Simulation summary

We ran r2SCAN+rVV10 on a two-dimensional structure of Sn2PtSe6 (R-3) (2-layer) and found that its electron affinity is 4.8 eV. When a sheet of HfZrSe3Te (C2/m) (1 layer) is calculated with rVV10, the ionization energy is 5.3 eV. We ran GAM on the V_Te[0] defect (next to 2 Ni) in NiSnTe4 (P2/m) (calculated in a cell of 24 atoms) and found that its density of states within about 0.4 eV of the Fermi level is 0.523 states/eV per atom. When Ge7C (Pmm2) is calculated with GFN1-xTB (tight binding), the density of states within about 0.4 eV of the Fermi level is 0.080 states/eV per atom. We ran HSE12s on Ti6RuAlC4 (P-6m2) and found that its density of states within about 0.4 eV of the Fermi level is 0.304 states/eV per atom. We ran TM on the SrPdP (11-20) surface (P63/mmc) (thickness t = 8.2 Å) (remark: doubtful: it includes the strain energy of another functional's geometry) and found that its surface energy is 1.2 J/m2. We ran PBEsol on the Mo_V defect in TaVO5 (Pnma) (1 out of 4) (remark: doubtful) and found that its substitution energy is 1.9 eV. When Pt2CuZn (I4/mmm) is calculated with PET-MAD-S 1.6 (machine-learned potential), the lowest optical phonon at the zone centre (negative if imaginary) is 95.89 cm⁻¹. When WTiMo2Se7S (P1) (two solute atoms near each other) is calculated with rev-vdW-DF2 (remark: doubtful: it includes the strain energy of another functional's geometry), the interaction energy of the pair (negative for attraction) is 0.028 eV. When a two-dimensional structure of Bi2Sb2SeSTe4 is calculated with r2SCAN+SOC (remark: doubtful: it includes the strain energy of another functional's geometry), the formation energy is -0.2 eV/atom. We ran HISS on Sr substituting for Ca (site 1 of 3) in breyite (CaSiO3) (P-1) (1 in 6) and found that its calculated widest gap near the Fermi level is 7.461 eV and its calculated gap between filled and empty levels is 7.461 eV. When the (001) surface of CsBH4 (F-43m) (14.4 Å film) is calculated with LDA (remark: doubtful: it includes the strain energy of another functional's geometry), the surface energy is 0.1 J/m2. We ran HISS+SOC on O substituting for S (next to 1 Nb and 2 Ta) in TaNb2WS8 (Pmm2) (1 in 16) and found that its density of states within about 0.4 eV of the Fermi level is 0.244 states/eV per atom. We ran r2SCAN on the alpha-PbO2 (010) surface (Pbcn) (thickness t = 8.9 Å) and found that its mean distance to the nearest neighbour is 2.112 Å, its distance between the film's outermost nuclei is 7.858 Å and its shortest distance between two atoms is 2.088 Å. We ran r2SCAN on GaTaO4 (Pbcn) and found that its volume is 11 Å³/atom. We ran HISS on the In2GaPSb2 (100) surface (I-4m2) (thickness t = 4.4 Å) and found that its electron affinity is 3.7 eV. We ran PBEsol on the (11-20) surface of Mg2Zn3STe4 (R3m) (8.6 Å film) and found that its calculated band gap is 2.0 eV. When the Zr2BN (001) surface (Cmcm) (thickness t = 9.5 Å) is calculated with PBEsol, the work function is 3.3 eV. We ran r2SCAN on the (010) surface of PdAuAg4 (C2/m) (4.1 Å film) (remark: doubtful) and found that its density of states within about 0.2 eV of the Fermi level is 0.297 states/eV per atom. We ran r2SCAN+rVV10 on the (110) surface of Ta2MnFe (Fm-3m) (6.4 Å film) and found that its work function is 4.8 eV. We ran r2SCAN on the Cl_N defect in Y2NO (R-3m) (1 out of 7) and found that its density of states within about 0.4 eV of the Fermi level is 0.255 states/eV per atom. We ran r2SCAN on the (0001) surface of Pd2Sn4Sb (R-3m) (9.5 Å film) and found that its mean distance to the nearest neighbour is 2.787 Å, its distance between the film's outermost nuclei is 7.493 Å and its shortest distance between two atoms is 2.777 Å. We ran PBEsol on the (010) surface of ScBiSe3 (P21/m) (7.9 Å film) and found that its ionization energy is 5.6 eV. When the Mo_Ta[0] defect (next to 2 Mo and 6 W) in Ta3W3Mo2 (P-1) (32-atom supercell, elemental reference states) is calculated with optB88-vdW (remark: doubtful: it includes the strain energy of another functional's geometry), the formation energy is 0.1 eV. We ran PBEsol0 on stannite Cu2HgSiTe4 (I-42m) and found that its calculated widest gap near the Fermi level is 1.660 eV and its calculated gap between filled and empty levels is 1.660 eV. When ZnAl2O4 (Cmcm) is calculated with PBEsol, the hole mass (harmonic mean over directions) is 1.418 m_e, the shear modulus (Hill average) is 75.73 GPa, the Young's modulus (Hill average) is 203.5 GPa, the highest zone-centre vibration of the computed cell is 738.4 cm⁻¹, the Poisson's ratio (Hill average) is 0.343 and the longitudinal speed of sound in a polycrystal is 7.966 km/s. Experimentally, ZnAl2O4 (Fd-3m) has a Young's modulus of 230 GPa (ceramic). Experimentally, ZnAl2O4 (gahnite, Fd-3m) has a shear modulus of 95.1 GPa (Voigt-Reuss-Hill average, Brillouin scattering). We ran optPBE-vdW on the Cr_Al defect in fluorite-type PtAl2 (1 out of 16) (remark: doubtful: it includes the strain energy of another functional's geometry) and found that its substitution energy is 1.8 eV. We ran PET-OMat-S (machine-learned potential) on Ni substituting for Cu in IrCuIn4 (Fmmm) (1 in 4) and found that its substitution energy is -0.2 eV. When Mo6PtNi (P4/mmm) is calculated with PBEsol, the density of states within about 0.4 eV of the Fermi level is 0.875 states/eV per atom. When CsCl-type MgTb is calculated with HSEsol (remark: doubtful: the cells may be in different spin or electronic states, so their differences needn't come from the stated change), the density of states within about 0.4 eV of the Fermi level is 1.730 states/eV per atom, the spin polarisation near the Fermi level is -67.91 % and the largest spin moment on one atom is 6.564 μB. Experimentally, MgTb (Pm-3m) has an ordered moment of 7.34 μB (for Tb, 4.2 K, neutron diffraction). We ran r2SCAN+SOC on Sc3SiTe2 (C2/m) and found that its density of states within about 0.4 eV of the Fermi level is 0.416 states/eV per atom. We ran PBEsol on Sb substituting for Si in α-quartz SiO2 (P3221) (16.7% Sb) and found that its net spin moment of the cell is 1 μB and its largest spin moment on one atom is 0.218 μB.